DFT results

PBEsol predicts that PbSnSSe (space group R3m) has a wavenumber of the lowest-lying optical phonon at the Brillouin zone centre (negative if imaginary) of 42.38 cm⁻¹. PBEsol predicts that Na2PO8Cl (space group P3) (-3% uniaxial strain along [0001]) has an E$_{strained}$ − E$_{unstrained}$ of 0.393 meV/atom and a σ$_{uniaxial}$ (tensile > 0) of -0.173 GPa. PBE predicts that SrCa$_{2}$F$_{6}$ (space group I4/mmm) (under biaxial strain of +2% in the (001) plane) has a reciprocal of the direction-averaged inverse hole effective mass of 2.143 m_e, an E$_{strained}$ − E$_{unstrained}$ of 5.512 meV/atom and an average in-plane stress (tensile positive) of 2.903 GPa. optB88-vdW gives indium monotelluride (space group R3m) a volume per atom of 37.7 Å³/atom. Experimentally, InTe (Fm-3m) has a volume of 29.22 Å³/atom (diffraction). LDA predicts that Si$_{2}$CO$_{6}$ (space group C2) (uniaxial strain ∥ [010]: -1.2%) has a calculated band gap E$_{g}$ of 6.31 eV. PBEsol predicts that LiPdAl$_{2}$ (space group Fm$\bar{3}$m) has an electronic density of states near the Fermi level (within about 0.2 eV) of 0.223 states/eV per atom, an average Fermi velocity of 10.73 10⁵ m/s, a ħω_p (directional average) of 7.109 eV and a bulk resistivity × MFP, directional mean of 10.75 10⁻¹⁶ Ω m². WC predicts that magnesium manganite (space group Cmc2$_{1}$) has a calculated band gap E$_{g}$ of 0.32 eV. PBEsol gives BiNbAs2I2 (space group Imm2) a volume per atom of 31.2 Å³/atom. r2SCAN+rVV10 gives boron arsenide (space group P6$_{3}$/mmc) (under biaxial strain of +1.5% in the (0001) plane) a wavenumber of the lowest-lying optical phonon at the Brillouin zone centre (negative if imaginary) of 27.46 cm⁻¹. SevenNet-l3i5 (machine-learned potential) gives niobium pentoxide (space group Cmmm) (uniaxial strain ∥ [100]: -1.2%) a volume per atom of 14.4 Å³/atom. Experiment gives unstrained Nb2O5 (C2/c) a volume of 11.91 Å³/atom (diffraction). PBEsol gives a nanosheet of ScSb$_{3}$Se$_{2}$Te$_{4}$ (in-plane uniaxial ε = +1.2%, ⊥ shortest lattice translation) a calculated band gap E$_{g}$ of 0.74 eV. PBE gives a nanosheet of BiSbI$_{6}$ (uniaxial strain ε$_{xx}$ = +2%, x ∥ shortest lattice vector) an E$_{strained}$ − E$_{unstrained}$ of 0.725 meV/atom and a 2D uniaxial stress σ (positive in tension) of 0.190 N/m. PBE gives NiTeSe (space group P3m1) an electronic density of states near the Fermi level (within about 0.2 eV) of 0.514 states/eV per atom and an average Fermi velocity of 5.024 10⁵ m/s. HSE06@PBE predicts that chalcopyrite ZnGeAs2 (space group I-42d) has a calculated band gap E$_{g}$ of 0.92 eV. In the lab, it shows a band gap of 1.15 eV. PBE gives Al$_{6}$P$_{5}$As (space group P3m1) (under an applied pressure of 3 GPa) a reciprocal of the direction-averaged inverse hole effective mass of 0.398 m_e. LDA predicts that Pb$_{2}$SSe (space group P4/mmm) ((110) plane strained biaxially by +2.4%, remaining dimensions unchanged) has a nearest-neighbor distance averaged over all atoms of 2.972 Å, a shortest center-to-vertex distance in the Se coordination polyhedron of 2.972 Å and a maximum first-shell bond length around selenium of 3.043 Å. BLYP predicts that ZnPb (space group Pmma) (remark: without LO-TO splitting) has a highest optical phonon frequency at Γ of 184 cm⁻¹. PBEsol predicts that TaWAs$_{2}$ (space group Pmm2) (uniaxial strain ∥ [001]: -0.5%) has an electronic density of states near the Fermi level (within about 0.2 eV) of 0.406 states/eV per atom, an average Fermi velocity of 4.477 10⁵ m/s, an E$_{strained}$ − E$_{unstrained}$ of 0.248 meV/atom and a σ$_{uniaxial}$ (tensile > 0) of -1.040 GPa. r2SCAN+rVV10 predicts that Ba2BiTaO6 (space group Pmm2) (remark: doubtful) has a reciprocal of the direction-averaged inverse hole effective mass of 1.023 m_e. PBE gives TlInAsBr (space group Fmmm) a volume per atom of 31.0 Å³/atom. PBE+U gives VBi$_{2}$FeO$_{6}$ (space group C2/c) a total magnetic moment per atom of 0.50 μ_B/atom. PBEsol gives HfTiO4 (space group Pc) (-1.5% biaxial strain in the (010) plane) an E$_{strained}$ − E$_{unstrained}$ of 6.912 meV/atom and an average in-plane stress (tensile positive) of -6.775 GPa. LDA predicts that Pt2GeSi (space group Pmc21) has an electronic density of states near the Fermi level (within about 0.2 eV) of 0.249 states/eV per atom. vdW-DF2 predicts that a nanosheet of MnNi$_{2}$Cl$_{6}$ has a largest atomic spin magnetic moment of 4.629 μB. r2SCAN gives Sr2SnTiO6 (space group P4/mmm) a theoretical density of 5.707 g/cm^3, a nearest-neighbor distance averaged over all atoms of 2.131 Å, a cell parameter a of 3.999 Å, a unit cell dimension c of 7.966 Å and an average Sn-site bond length (6 nearest neighbors) of 2.019 Å. PBE predicts that SrCaPI (space group Pmm2) (under an applied pressure of 4.5 GPa) has a calculated band gap E$_{g}$ of 0.90 eV. LDA gives Ag$_{2}$V$_{3}$S$_{6}$Te (space group P$\bar{6}$2m) an electronic density of states near the Fermi level (within about 0.4 eV) of 0.426 states/eV per atom. PBE predicts that BiSbS$_{3}$ (space group Cc) has an average first-shell bond length around the S site of 2.754 Å. PBEsol predicts that Zr$_{3}$TiZn$_{8}$ (space group R3m) (uniaxial strain ∥ [0001]: +1.5%) has a calculated band gap E$_{g}$ of 0.00 eV. PBE predicts that Ba2SnPbO6 (space group Fm-3m) (+1% biaxial strain in the (001) plane) (remark: without LO-TO splitting) has a highest optical phonon frequency at Γ of 648 cm⁻¹. EAM (force field) predicts that PtCu$_{5}$Al$_{2}$ (space group R$\bar{3}$m) (under an applied pressure of 6 GPa) has a volume per atom of 12.3 Å³/atom. PBE predicts that SnGeSiO$_{6}$ (space group Cc) has a CBM effective mass of 0.39 m_e.